r²SCAN+rVV10 run on KCa2YO4 [Cm] finished: V/N = 14.6 Å^3/atom
r2SCAN meta-GGA run on TlPbSCl [Cmc21] finished: V/N = 29.1 Å^3/atom
r2SCAN meta-GGA run on Ba5Ca3Nb9O27 [R3] finished: V/N = 13.6 Å^3/atom
optB86b-vdW run on Sn3TaS2 [R3m] finished: V/N = 23.0 Å^3/atom
rev-vdW-DF2 run on SnBrF₃ [Cmc2₁, #36] finished: V/N = 20.7 Å^3/atom
r2SCAN meta-GGA run on Cr3As [Pm-3n] finished: V/N = 13.1 Å^3/atom
r²SCAN+rVV10 run on KBOF₂ [P2₁/c, #14] finished: V/N = 12.8 Å^3/atom; vs experimental value: volume 13.36 Å³/atom (296 K, diffraction)
DFT (PBEsol) run on C₂HN₃ [Cmc2₁, #36] finished: V/N = 5.7 Å^3/atom